First-principles data

orthorhombic GeSi3O8 [Pmmm, orthorhombic] by RPBE → calculated largest spacing between adjacent energy levels near the Fermi level 3.251 eV, calculated occupied-unoccupied gap 3.251 eV
rhombohedral YKS2(11-20) surface [R-3m, rhombohedral], 4.1 Å thick by DFT-r2SCAN → mean nearest-neighbor separation 2.734 Å, separation of the film's two opposite outermost atomic planes 2.353 Å, shortest interatomic distance d_min 2.582 Å
Ga6P3Sb2As [C2], (100) surface, 12.3 Å film by DFT-r2SCAN → surface energy 0.62 J m⁻²
monoclinic SnMg4Si3N8 [C2, monoclinic] by HSE06@PBE → calculated largest spacing between adjacent energy levels near the Fermi level 4.075 eV, calculated occupied-unoccupied gap 4.075 eV
tetragonal TiN [I4/mmm, tetragonal], N-site Cl (ClN), -1% (001) epitaxial strain, dopant fraction 1/16 by DFT (LDA) → DOS within ~0.4 eV of EF 0.384 states/eV per atom
rhombohedral Ta2BP(11-20) surface [R-3m, rhombohedral], 8.3 Å thick by DFT-PBEsol → workfunction 4.48 eV
orthorhombic TaCl2I2 [Immm, orthorhombic], neutral missing I atom (VI) (site 2 of 2), 30-atom supercell by r2SCAN+D3(BJ) → total spin moment per cell 1 μ_B, maximum local spin moment 0.238 μ_B
cubic Cd3Sb2P4 [P-43m, cubic] by DFT-PBE → DOS within ~0.4 eV of EF 0.225 states/eV per atom, G_VRH 10.73 GPa, Young's modulus (Voigt–Reuss–Hill average) 30.03 GPa, single-crystal elastic constant C11 70.36 GPa, single-crystal elastic constant C12 39.98 GPa, single-crystal elastic constant C44 8.47 GPa
B6N3As2P [P31m] by MACE-MPA-0 (machine-learned potential) → G_VRH 88.64 GPa, Young's modulus (Voigt–Reuss–Hill average) 230.4 GPa, frequency of the highest optical mode at Γ in the computed cell 834.9 cm-1, Poisson's ratio νH in the Hill approximation 0.300, empirical Vickers hardness estimate 13.38 GPa, speed of sound (longitudinal, polycrystalline) 8.676 km s⁻¹
triclinic Ga2InPSbAs [P1, triclinic] by PET-OMAD-S (machine-learned potential) → E_mix (ref. InGa2PAs2 and InGa2PSb2, both Imm2) 7.769 meV per atom
marcasite NaO2(0 1 0) surface, 13.9 Å thick by revPBE (remark: doubtful: it includes the strain energy of another functional's geometry) → surface energy 0.22 J m⁻²
tetragonal FeLaSi [P4/nmm, tetragonal], neutral antisite La on the Fe sublattice (LaFe), 24-atom cell, chemical potentials of the pure elements by PET-OMat-S (machine-learned potential) → formation energy 3.59 eV
hexagonal NbSiC2(10-10) surface [P6_3mc, hexagonal], 5.5 Å thick by DFT (LDA) → DOS within ~0.2 eV of EF 0.488 states/eV per atom
TiWTe3Se, isolated sheet by DFT-PBE → DOS within ~0.4 eV of EF 0.629 states/eV per atom, E_mix (reference: WTiTe4 and WTiSe4 sheets of the same type) -14.03 meV per atom
stishovite (SiO2) [P42/mnm] by DFT-r2SCAN (remark: doubtful: it includes the strain energy of another functional's geometry) → ΔHf -2.91 eV per atom; vs experiment: formation enthalpy = -874.4 kJ/mol (stishovite, 298 K)
rhombohedral Li2Si [R-3m, rhombohedral] by DFT-r2SCAN (remark: doubtful: it includes the strain energy of another functional's geometry) → ΔHf -0.23 eV per atom
hexagonal Zr4Hf [P-6m2, hexagonal], Hf-site Y (YHf), 16.7% Y substitution by DFT-r2SCAN → lattice parameter a 3.252 Å, unit-cell edge length c 25.69 Å, mean dopant-site bond length (CN = 12) 3.267 Å, lattice volume change on a per-atom basis 1.119 %
cubic Nb3TaC4 [Pm-3m, cubic] by DFT-PBEsol → lattice parameter a 4.445 Å
rhombohedral B6P [R-3m, rhombohedral], neutral missing B atom (VB) (next to 6 B), supercell size: 28 atoms, chemical potential limit: P-rich by DFT-r2SCAN → formation energy 4.73 eV
LiGaS2 [Pna21] by PET-OMAD-S (machine-learned potential) → V/N 19.8 Å³/atom; vs experiment: volume = 20.01 Å³/atom (diffraction)
AuS [P63mc] by DFT-PBEsol → lattice parameter a 3.838 Å, unit-cell edge length c 6.786 Å, density 8.784 g cm⁻³, mean nearest-neighbor separation 2.364 Å, shortest interatomic distance d_min 2.364 Å
1T-SnSe2 [P-3m1, trigonal], isolated sheet, 4L by r2SCAN+rVV10 → average electron effective mass 0.32 m_e
Au2SnS3 [Cc], neutral S vacancy (site 1 of 3), 36-atom cell, from the pure elements by r2SCAN+D3(BJ)-ATM (remark: doubtful: it includes the strain energy of another functional's geometry) → formation energy 1.47 eV
cubic Na2S(1 1 0) surface [Fm-3m, cubic], 6.8 Å thick by DFT-PBEsol (remark: doubtful: it includes the strain energy of another functional's geometry) → surface energy 0.43 J m⁻²
BaPbO3 [Imma], neutral O vacancy (4-fold site), 30-atom cell, from the pure elements by MACE-MPA-0 (machine-learned potential) → formation energy 1.38 eV
cubic Al2RhLi [Fm-3m, cubic], neutral missing Rh atom (VRh), 32-atom cell, chemical potentials of the pure elements by DFT-r2SCAN → formation energy 3.39 eV
TaNbN [P3m1] by PET-MAD-S 1.6 (machine-learned potential) → single-crystal elastic constant C11 355.4 GPa, single-crystal elastic constant C12 149.0 GPa, single-crystal elastic constant C13 173.9 GPa, single-crystal elastic constant C33 380.1 GPa, single-crystal elastic constant C44 -30.26 GPa
trigonal Al3Ga2InP6 [P31m, trigonal] by DFT-PBE → bulk modulus K 77 GPa
MgSiN2 [P3m1], (11-20) surface, 9.3 Å film by PBE0@PBE → calculated bandgap energy 3.73 eV; vs experiment: bulk MgSiN2 (Pna21): band gap = 5.6 eV (X-ray emission and absorption)
cubic ZrHf3N4 [Pm-3m, cubic], N-site C (CN) (next to 6 Hf), 25% C substitution by DFT-PBE → lattice parameter a 4.578 Å, mean dopant-site bond length (CN = 6) 2.289 Å, lattice volume change on a per-atom basis 1.885 %
tetragonal KRbBr2 [P4/mmm, tetragonal] by DFT-PBE → bulk modulus K 15 GPa
tetragonal Fe2CsAs2(1 0 1) surface [I4/mmm, tetragonal], 3.6 Å thick by DFT-PBEsol → magnetization M 0.87 Bohr magnetons per atom